Simulation summary

Within DFT (LDA), tetragonal Bi₂S₂Te (space group I4₁md) is found to have a me* of 0.25 mₑ.
rhombohedral Zr₃S (space group R3̄c) was studied in DFT-PBE, where its ΔHf equals -0.8 eV/atom.
hexagonal Au₃Sb (space group P6̄m2) was studied in DFT-PBEsol, where its ΔHf equals 0.1 eV/atom.
monoclinic InGaSeTe (space group Cm) was studied in MACE-MPA-0 (machine-learned potential), where its modulus of rigidity (Hill average) equals 19.28 GPa, its polycrystalline Young's modulus (Hill) equals 50.42 GPa, its isotropic Poisson ratio (VRH) equals 0.307, its polycrystalline longitudinal elastic wave velocity vl equals 3.348 km/s, its shear sound speed (polycrystalline) equals 1.766 km/s and its Debye temperature derived from elastic moduli equals 197.8 K.
Within PET-OMat-S (machine-learned potential), tetragonal ordered Nb₀.₅Ta₀.₅C (space group P4/mmm) is found to have a frequency of the lowest Γ-point optical mode (negative values denote imaginary frequencies) of 165.9 cm-1.
Within DFT-PBE, orthorhombic CoB (space group Pnma) (uniaxially strained by +2.4% along [010], zero transverse strain) (remark: doubtful) is found to have an electronic density of states near the Fermi level (within about 0.2 eV) of 0.204 states/eV per atom.
As measured, GaS (P63/mmc) has a band gap of 2.5 eV. β-GaS (space group P6₃/mmc) was studied in GW (G₀W₀@PBE), where its theoretical band-gap energy equals 2.3 eV.
As measured, HfO2 (monoclinic, P21/c) has a smallest direct gap of 5.61 eV (powder, 300 K, diffuse reflectance). cubic HfO₂ was studied in rSCAN, where its theoretical smallest direct gap equals 4.280 eV.
Within PET-OMat-S+D3(BJ) (machine-learned potential), rhombohedral KLaNBr (space group R3m) ((112̄0) plane strained biaxially by +0.8%) is found to have a volume of 25 Å³/atom.
In the lab, CoO (Fm-3m) shows a volume of 9.65 Å³/atom (diffraction). rock-salt CoO (space group Fm3̄m) was studied in DFT-PBEsol (remark: not the ground state), where its volume equals 9 Å³/atom.
Ga3AlAs4 (space group P3m1) (+1.5% biaxial strain in the (0001) plane) was studied in DFT-PBEsol, where its volume equals 24 Å³/atom.
Within SevenNet-0 (machine-learned potential), monoclinic K₂SnCSiO₇ (space group P2₁/m) is found to have a modulus of rigidity (Hill average) of 14.50 GPa, a polycrystalline Young's modulus (Hill) of 39.27 GPa, an isotropic Poisson ratio (VRH) of 0.354, a polycrystalline longitudinal elastic wave velocity vl of 4.639 km/s, a shear sound speed (polycrystalline) of 2.206 km/s and a Debye temperature derived from elastic moduli of 291.9 K.
Within DFT-PBE, K2VSbO6 (space group Fm-3m) (at 9 GPa) is found to have a volume of 12 Å³/atom.
Nb2IrNiSi2 (space group R-3m) was studied in MACE-MPA-0 (machine-learned potential), where its modulus of rigidity (Hill average) equals 41.08 GPa, its polycrystalline Young's modulus (Hill) equals 111.8 GPa, its elastic constant C11 equals 173.0 GPa, its elastic constant C12 equals 93.82 GPa, its elastic constant C13 equals 121.9 GPa and its elastic constant C33 equals 210.0 GPa.
monoclinic ordered Ge₀.₆₂₅Si₀.₃₇₅ (space group Cm) ((001) plane strained biaxially by +3%) was studied in DFT (LDA), where its volume equals 22 Å³/atom.
SiSe2 (space group Pa-3) was studied in DFT (r2SCAN), where its electronic density of states near the Fermi level (within about 0.4 eV) equals 0.358 states/eV per atom.